Computed values

Li4NH [I41/a], (001) surface, 4.9 Å film / DFT (PBEsol) / theoretical band gap: 1.17 eV
Ru5Rh(100) slab [C2/m], t_film = 13.1 Å / DFT (r2SCAN) / work function: 5.17 eV
WVS2Se2 [P-6m2], neutral tungsten-site vacancy, 24-atom host supercell, chemical potentials taken from the elemental phases / PBE+D3(BJ) / defect formation energy: 4.60 eV
YS [Immm] / PET-MAD-S 1.6 (machine-learned potential) / volume: 21.2 Å³/atom; vs experimental value: YS (Fm-3m): volume = 20.65 Å³/atom (diffraction)
CsRbMg2Cl6 [P-6m2] / PBE+D3(BJ) (remark: doubtful) / highest zone-centre vibration of the computed cell: 374.4 cm⁻¹
Ti2Pt2SiGe [P-4m2] / DFT (PBE) / energy of mixing from TiPtGe and TiPtSi in the F-43m structure: -0.447 meV/atom
LiCo2 [P63/mmc], Fe substituting for Co (site 1 of 2), 1 in 24 / DFT (PBEsol) / density of states within about 0.4 eV of the Fermi level: 0.986 states/eV per atom / spin polarisation near the Fermi level: -51.75 % / net spin moment of the cell: 36.06 μB / largest spin moment on one atom: 2.436 μB
NbPt2(110) slab [Immm], t_film = 9.1 Å / DFT (r2SCAN) / work function: 4.79 eV
WGeSi(010) slab [Cm], t_film = 9.2 Å / MACE-MPA-0 (machine-learned potential) / surface energy: 1.54 J/m2
fcc Sn(311) slab, t_film = 8.6 Å / DFT (r2SCAN) (remark: doubtful: the cells may differ in a second way, such as a distortion that only some of them made, so their differences needn't come from the stated change) / surface energy: 0.28 J/m2; vs experimental value: Sn (I41/amd): mean surface energy = 0.685 J/m² (in Sn vapour, wire stretching)
4H-ZnS [P63mc], P substituting for S (site 2 of 2), 1 in 16 / PBE+D3(BJ) (remark: doubtful: it includes the strain energy of another functional's geometry) / substitution energy: 2.53 eV
TaZrS4 [P2/m], neutral tantalum-on-zirconium antisite defect, 24-atom simulation cell / r2SCAN+D3(BJ) / mean outward shift of the defect site's first shell of neighbours: -0.059 Å / largest shift of a host atom: 0.122 Å
Ge3SSeTe(010) slab [Cm], t_film = 8.0 Å / DFT (PBE) / ionization energy: 4.96 eV
AgCuNiSn(110) slab [F-43m], t_film = 8.7 Å / DFT (PBEsol) / mean distance to the nearest neighbour: 2.593 Å / distance between the film's outermost nuclei: 7.329 Å / shortest distance between two atoms: 2.552 Å
B32 LiCd(111) slab, t_film = 7.8 Å / DFT (PBEsol) (remark: doubtful: it includes the strain energy of another functional's geometry) / surface energy: 0.72 J/m2
Cd4S2TeSe [I-42m] / PET-OMat-S+D3(BJ) (machine-learned potential) / volume: 28.3 Å³/atom
MgCd2Zn3O6 [R3] / r2SCAN+rVV10 / energy of mixing from MgZnO2 and CdZnO2 in the P3m1 structure: -4.460 meV/atom
In2AlAs3(010) slab [Imm2], t_film = 6.3 Å / HSE06@PBE / electron affinity: 4.34 eV
NbW2S6, neutral sulfur-site vacancy (next to 1 Nb and 2 W) in a sheet, 27-atom simulation cell / DFT (PBEsol) / work function: 5.68 eV
NbMnP(010) slab [Pnma], t_film = 5.4 Å / DFT (PBEsol) / surface energy: 2.93 J/m2
Mg2Cd4S5Se [P3m1], indium at the magnesium position (next to 1 S and 3 Se), 1/6 substitution / DFT (PBE) / substitution energy: 2.36 eV
Pt2SSe3 [P-3m1], neutral sulfur self-interstitial, 36-atom host supercell, chemical potentials taken from the elemental phases / SevenNet-l3i5 (machine-learned potential) (remark: doubtful: it includes the strain energy of another functional's geometry) / defect formation energy: 2.03 eV
Sn2GeSSe5 [Cm], two-dimensional crystal, N = 2 layers / DFT (r2SCAN) (remark: doubtful) / electron affinity: 5.56 eV
In2GaSe3, two-dimensional crystal / PET-MAD-S 1.6 (machine-learned potential) / energy of formation: -0.66 eV/atom
ZrSiC2(11-20) slab [P3m1], t_film = 6.6 Å / DFT (PBEsol) / mean distance to the nearest neighbour: 1.934 Å / distance between the film's outermost nuclei: 5.020 Å / shortest distance between two atoms: 1.766 Å
monoclinic Ga2O3(100) slab, t_film = 11.9 Å / HSE06@PBE / theoretical band gap: 3.95 eV; vs experimental value: bulk Ga2O3 (β, C2/m): optical gap = 4.7 eV (single crystal, (100) face, UV transmission)
In4AlSb5 [Cm], neutral indium-site vacancy (site 1 of 4), 30-atom simulation cell / DFT (PBE) (remark: doubtful: the moment doesn't fit the electron count, so bands are partly filled on this k-mesh) / net spin moment of the cell: 0.772 μB / largest spin moment on one atom: 0.045 μB
BiSb3SeTe5(010) slab [Cm], t_film = 6.4 Å / revPBE (remark: doubtful: it includes the strain energy of another functional's geometry) / surface energy: 0.20 J/m2
hexagonal Gd2O3(0001) slab [P-3m1], t_film = 11.5 Å / DFT (r2SCAN) (remark: doubtful: it includes the strain energy of another functional's geometry) / surface energy: 0.82 J/m2
NbSnS4 [C2/m] / PBE+D3(BJ) / mean spacing of the layers: 5.582 Å
MgCdTe2(11-20) slab [P3m1], t_film = 6.9 Å / PBE+D4 / theoretical smallest direct gap: 2.230 eV
WTe2 [Pmn21] / DFT-LDA (remark: doubtful: it includes the strain energy of another functional's geometry) / energy of formation: -0.05 eV/atom; vs experimental value: formation enthalpy = -38 kJ/mol (single crystal, 298.15 K, fluorine combustion calorimetry)